{"formula": "HgZn5S2Te4", "sg": "P3m1, no. 156", "xc": "DFT (r2SCAN)", "formation energy [eV per atom]": -0.55}
{"formula": "CaAg2Cl4", "sg": "C2/m, no. 12", "xc": "AM05", "remark": "doubtful: it includes the strain energy of another functional's geometry", "formation energy [eV per atom]": -1.20}
{"formula": "beta-erbium dihydride", "experiment": "volume 11.20 Å³/atom (diffraction)", "xc": "LDA+U", "mean atomic volume [A^3/atom]": 11.2}
{"formula": "Zn2CaP", "sg": "Cm, no. 8", "xc": "HISS", "mean atomic volume [A^3/atom]": 20.6}
{"formula": "YSbO3", "sg": "R3m, no. 160", "xc": "DFT (r2SCAN)", "mean atomic volume [A^3/atom]": 17.7}
{"formula": "Ir3Mo", "sg": "P63/mmc, no. 194", "experiment": "volume 14.29 Å³/atom (diffraction)", "xc": "hybrid DFT (HSE06)", "mean atomic volume [A^3/atom]": 14.1}
{"formula": "Ni5Zr", "sg": "Cmmm, no. 65", "case": "-0.8% [010] uniaxial strain", "xc": "PET-OMAD-S (machine-learned potential)", "strain energy per atom [meV atom⁻¹]": 0.341, "axial stress under uniaxial loading (tensile positive) [GPa]": -1.162}
{"formula": "InAgZr2", "sg": "P4/mmm, no. 123", "xc": "hybrid DFT (HSE06)", "elastic constant C13 [GPa]": 91.28, "elastic constant C33 [GPa]": 138.6, "elastic constant C44 [GPa]": 66.45, "Poisson's ratio (Hill)": 0.338, "vL (polycrystal) [km/s]": 4.387, "polycrystalline transverse sound velocity [km/s]": 2.172}
{"formula": "In6Zr3HfMg2", "sg": "I4mm, no. 107", "case": "at 3 GPa", "xc": "PET-OMAD-S (machine-learned potential)", "remark": "without LO-TO splitting", "highest Γ-point phonon frequency [1/cm]": 266}
{"formula": "HgLiAgSiTe4", "sg": "I-4, no. 82", "xc": "SevenNet-l3i5 (machine-learned potential)", "mean atomic volume [A^3/atom]": 31.8}
{"formula": "ordered Al1.5In0.5S3", "sg": "Cm, no. 8", "case": "(001) in-plane biaxial strain of +3%, no out-of-plane cell relaxation", "xc": "DFT (r2SCAN)", "static k value": 6.5}
{"formula": "Al2GaN3", "sg": "P4/nmm, no. 129", "case": "at 10 GPa", "xc": "DFT (r2SCAN)", "mean atomic volume [A^3/atom]": 8.3}
{"formula": "Mg2ZnPb3Se3Te3", "sg": "P31m", "xc": "HISS", "remark": "without LO-TO splitting", "highest Γ-point phonon frequency [1/cm]": 247}
{"formula": "SnTiBa2O6", "sg": "Fm-3m, no. 225", "xc": "DFT (r2SCAN)", "mean atomic volume [A^3/atom]": 13.4}
{"formula": "β-selenious anhydride", "case": "-1.6% biaxial strain parallel to (001)", "xc": "r2SCAN+D3(BJ)", "minimum optical phonon frequency ω_min at the Γ point (imaginary modes negative) [1/cm]": 50.95}
{"formula": "CSi3Ge4", "sg": "R3m, no. 160", "xc": "DFT (r2SCAN)", "calculated density [g/cm^3]": 4.211, "mean NN distance [Å]": 2.247, "a-axis lattice constant [Å]": 3.774, "lattice constant c [Å]": 37.10, "average distance from the C site to its 4 nearest neighbors [Å]": 2.194}